Computed values

At the PBEsol level, hexagonal Li3P shows a lattice constant a of 4.201 angstrom, a c lattice constant of 7.505 angstrom, a calculated density of 1.500 g/cc and a mean nearest-neighbor separation of 2.458 angstrom. As measured, Li3P (P63/mmc) has a = 4.264 Å (hexagonal) and a density of 1.43 g/cm³ (hexagonal). At the PBEsol level, rock-salt NaBr (Fm-3m) shows a lattice constant a of 5.931 angstrom, a calculated density of 3.276 g/cc and a mean nearest-neighbor separation of 2.965 angstrom. In experiments on it, a = 5.97 Å and the density is 3.2 g/cm³ (cubic, 298 K). At the PBEsol level, L10 NiCu shows a lattice constant a of 2.465 angstrom, a c lattice constant of 3.545 angstrom, a calculated density of 9.420 g/cc and a mean nearest-neighbor separation of 2.465 angstrom. At the PBEsol level, TaGa3 (I4/mmm) (-1.2% biaxial strain in the (001) plane) shows a lattice constant a of 3.731 angstrom, a c lattice constant of 8.684 angstrom, a calculated density of 10.72 g/cc, a mean nearest-neighbor separation of 2.638 angstrom, a minimum distance from Ta to its nearest neighbors of 2.638 angstrom and a longest Ta–neighbour distance in the first coordination sphere of 2.862 angstrom. Experiment gives unstrained TaGa3 (I4/mmm) a = 3.79, c = 8.94 Å (diffraction). At the PBEsol level, tetragonal InGaN2 (P-4m2) (-1% (110) biaxial strain) shows a lattice constant a of 3.342 angstrom, a c lattice constant of 4.738 angstrom, a calculated density of 6.670 g/cc, a mean nearest-neighbor separation of 2.010 angstrom, a minimum distance from Ga to its nearest neighbors of 1.969 angstrom and a longest Ga–neighbour distance in the first coordination sphere of 1.969 angstrom. At the PBEsol level, face-centered cubic Ag shows a lattice constant a of 4.051 angstrom, a calculated density of 10.78 g/cc, a mean nearest-neighbor separation of 2.865 angstrom and a mean bond length at the Ag site for 12-fold coordination of 2.865 angstrom. Experimentally, it has a = 4.09 Å (fcc, 300 K, derived from recommended density) and a density of 10.53 g/cm³ (fcc). According to PBEsol, orthorhombic MgTe (Cmc21) has a lattice constant a of 4.564 angstrom, a c lattice constant of 7.414 angstrom, a calculated density of 3.774 g/cc, a mean nearest-neighbor separation of 2.788 angstrom and a mean bond length at the Mg site for 4-fold coordination of 2.790 angstrom. Experiment gives MgTe (wurtzite, P63mc) a density of 3.85 g/cm³. According to r²SCAN, RbN3 (P4/mmm) has a lattice constant a of 3.740 angstrom, a c lattice constant of 5.572 angstrom, a calculated density of 2.717 g/cc, a mean nearest-neighbor separation of 1.660 angstrom, a minimum distance from N to its nearest neighbors of 1.182 angstrom and a longest N–neighbour distance in the first coordination sphere of 1.182 angstrom. When RbN3 (I4/mcm) is measured, the density is 2.79 g/cm³. According to PBEsol, Heusler ScPd2Sn (Fm-3m) has a lattice constant a of 6.495 angstrom, a calculated density of 9.128 g/cc and a mean nearest-neighbor separation of 2.812 angstrom. In the lab, it shows a = 6.509 Å (powder X-ray diffraction). At the PBEsol level, tetragonal TiSiO4 (I-4m2) (ε_[110] = +2.4%, uniaxial) shows a lattice constant a of 3.625 angstrom, a c lattice constant of 9.266 angstrom, a calculated density of 3.819 g/cc, a mean nearest-neighbor separation of 1.802 angstrom, a minimum distance from Ti to its nearest neighbors of 1.900 angstrom and a longest Ti–neighbour distance in the first coordination sphere of 2.013 angstrom. At the PBEsol level, bcc Ba (ε_[111] = -1.2%, uniaxial) shows a lattice constant a of 4.864 angstrom, a calculated density of 3.963 g/cc, a mean nearest-neighbor separation of 4.177 angstrom, a minimum distance from Ba to its nearest neighbors of 4.177 angstrom, a longest Ba–neighbour distance in the first coordination sphere of 4.225 angstrom and a strain averaged over the two transverse directions of 0.060 %. In experiments on unstrained Ba (bcc, Im-3m), a = 5 Å (not marked as room temperature, probably low temperature) and the density is 3.58 g/cm³. At the PBEsol level, tetragonal NaZnSb (P4/nmm) (-2% (001) biaxial strain) shows a lattice constant a of 4.306 angstrom, a c lattice constant of 7.509 angstrom, a calculated density of 5.012 g/cc, a mean nearest-neighbor separation of 2.879 angstrom, a minimum distance from Zn to its nearest neighbors of 2.728 angstrom and a longest Zn–neighbour distance in the first coordination sphere of 2.728 angstrom. As measured, unstrained NaZnSb (tetragonal PbClF (Cu2Sb) type, P4/nmm) has a = 4.42, c = 7.478 Å (single crystal, 173 K, single-crystal X-ray diffraction).